Calculated properties

Formula & Symmetry & System & Functional & Remark & Result & experiment \\
\hline
Al1 O3 Y1 & Pnma, No. 62 & +1% (001) biaxial strain & PET-MAD-S 1.6 (machine-learned potential) & - & volume 10.3 Å³/atom & unstrained Al1 O3 Y1 (P63/mmc): volume = 12.34 Å³/atom (diffraction) \\
Fe1 Lu4 Zn3 & P4/mmm, No. 123 & - & DFT (PBEsol) & without LO-TO splitting & highest zone-center phonon frequency 182 cm-1 & - \\
Mg2Cd3Se3Te2 & R3m & -3% biaxial strain in the (10-10) plane & r2SCAN meta-GGA & - & mean electron effective mass 0.13 m_e & - \\
C4 Hf1 Zr4 & I4/m, No. 87 & - & PET-OMAD-S (machine-learned potential) & - & elastic constant C44 103.2 GPa; Poisson's ratio (Hill average) 0.216; longitudinal speed of sound in a polycrystal 6.609 km/s; transverse speed of sound in a polycrystal 3.979 km/s; elastic Debye temperature 541.9 K & - \\
As4 Ga3 In4 P3 & R3m, No. 160 & P = 1.5 GPa & HSE06 hybrid DFT & - & change in volume -2.395 % & - \\
Cd1 Gd3 O1 & R$\bar{3}$m, No. 166 & - & HISS & - & net magnetic moment 0.00 μB/atom & - \\
Ag1 In1 Se2 & P4$_2$/m, No. 84 & - & HSE06 hybrid DFT & - & bulk modulus 5 GPa & Ag1 In1 Se2 (chalcopyrite, I-42d): bulk modulus = 42 GPa \\
gamma-CuBr & - & - & GFN1-xTB (tight binding) & - & Poisson's ratio (Hill average) 0.393; longitudinal speed of sound in a polycrystal 3.704 km/s; transverse speed of sound in a polycrystal 1.553 km/s; elastic Debye temperature 180.0 K & longitudinal speed of sound = 3.33 km/s (single crystal, low temperature, resonant Brillouin scattering), Debye temperature = 161 K (single crystal, calorimetric, adiabatic calorimetry from 5 K) \\
Al1 As2 La1 O6 & R$\bar{3}$, No. 148 & - & MACE-MPA-0 (machine-learned potential) & - & elastic constant C11 199.9 GPa; elastic constant C12 115.0 GPa; elastic constant C13 45.47 GPa; elastic constant C33 184.7 GPa; elastic constant C44 -6.79 GPa & - \\
Ag2 Ca1 S4 Sn1 & I$\bar{4}$2m, No. 121 & - & EV93 & - & mean electron effective mass 0.33 m_e & - \\
F6 Hg1 Pb1 & R$\bar{3}$, No. 148 & - & HSE06 hybrid DFT & - & calculated smallest direct gap 3.057 eV & - \\
B1 Ga3 N2 P2 & P3m1, No. 156 & P = 6 GPa & r2SCAN meta-GGA & - & volume 13.5 Å³/atom & - \\
Ba1 Cu1 O2 & Cmmm, No. 65 & - & WC & - & calculated band gap 0.00 eV & - \\
S2 Sb1 Sn1 Y4 & P2/m, No. 10 & - & HSE06 hybrid DFT & - & elastic Debye temperature 318.5 K & - \\
Ir3 Se2 Te4 & C2/m, No. 12 & - & DFT (PBEsol) & - & density of states within about 0.2 eV of the Fermi level 0.174 states/eV per atom & - \\
ordered ZnTe$_{0.25}$S$_{0.25}$Se$_{0.5}$ & Cm, No. 8 & - & PBEsol+U & - & calculated band gap 1.07 eV & - \\
CrIr2 & I4/mmm & - & MS1 & - & density of states within about 0.4 eV of the Fermi level 0.871 states/eV per atom & - \\
Al1 Hg2 Rb1 Te4 & I222, No. 23 & - & DFT (PBEsol) & - & transverse speed of sound in a polycrystal 1.185 km/s; elastic Debye temperature 119.4 K & - \\
S1 Se5 Sn1 Zr2 & Cm, No. 8 & -0.8% (001) biaxial strain & BEEF-vdW & - & energy relative to the unstrained cell 1.168 meV/atom; mean in-plane stress, positive in tension -0.797 GPa & - \\
Al4 Mn1 Ni5 & P4/mmm, No. 123 & - & MACE-MPA-0 (machine-learned potential) & - & lowest optical phonon at the zone centre (negative if imaginary) 88.54 cm⁻¹ & - \\
Hf1 Pt1 S3 Te1 & P3m1, No. 156 & under uniaxial strain of +4.5% in the [0001] direction, other dimensions fixed & rev-vdW-DF2 & - & onset of strong absorption (10 per μm) 1.230 eV; reflectance at 589 nm 38.73 %; refractive index at 589 nm 3.750; extinction coefficient at 589 nm 1.385; refractive index at 193 nm 1.905; extinction coefficient at 193 nm 1.904 & - \\
Pb2ZnHgTe4 & P2/m & - & PET-OMAD-S (machine-learned potential) & - & shear modulus (Hill average) 13.31 GPa; Young's modulus (Hill average) 36.57 GPa; Poisson's ratio (Hill average) 0.374; longitudinal speed of sound in a polycrystal 2.776 km/s; transverse speed of sound in a polycrystal 1.246 km/s; elastic Debye temperature 136.4 K & - \\
Mg2Cd5O7 & Imm2 & - & DFT (PBEsol) & - & volume 14.9 Å³/atom & - \\
VPO5 & P4/nmm & started as P4/nmm & r2SCAN meta-GGA & doubtful: two programs disagree under PBEsol & lattice constant c 4.229 Å & - \\
Kr & Fm$\bar{3}$m, No. 225 & P = 2 GPa & rVV10 & - & mean electron effective mass 0.37 m_e & Kr (solid, Fm-3m) at ambient pressure: electron mass = 0.5 m_e (from Wannier series of methyl iodide impurity, impurity absorption spectra) \\
Co2 Pt5 Sn1 & I4/mmm, No. 139 & keeping the Ni$_5$Co$_2$Sn lattice & DFT (PBEsol) & - & density of states within about 0.2 eV of the Fermi level 0.651 states/eV per atom; spin polarisation near the Fermi level -27.36 %; shear modulus (Hill average) 213.4 GPa; Young's modulus (Hill average) 580.9 GPa; elastic constant C11 914.4 GPa; elastic constant C12 645.9 GPa & - \\
CaF2 & Fm-3m & +1.5% biaxial strain in the (110) plane & DFT-LDA & - & calculated band gap 6.75 eV & unstrained CaF2 (Fm-3m): band gap = 12.1 eV (bulk) \\
As1 Cd1 Ge1 P1 & Pc, No. 7 & - & r2SCAN meta-GGA & - & mean electron effective mass 0.06 m_e & - \\
Ir2 Mn1 & C2/m, No. 12 & - & r2SCAN meta-GGA & not the ground state; doubtful & elastic Debye temperature 447.5 K & - \\
Ba1 Cl1 Se2 Y1 & P4/mmm, No. 123 & - & HSE06 hybrid DFT & - & density 4.449 g/cm³; mean distance to the nearest neighbour 2.888 Å; lattice constant a 5.513 Å; lattice constant c 5.154 Å; mean distance from the Cl site to its 2 nearest neighbours 2.577 Å & - \\
Al2 As3 In4 N3 & Amm2, No. 38 & - & HSE06+D3(BJ) & doubtful: it includes the strain energy of another functional's geometry & formation energy 0.12 eV/atom & - \\
Be2GeSiBi4 & I-4 & - & HSE06 hybrid DFT & doubtful & calculated smallest direct gap 0.383 eV & - \\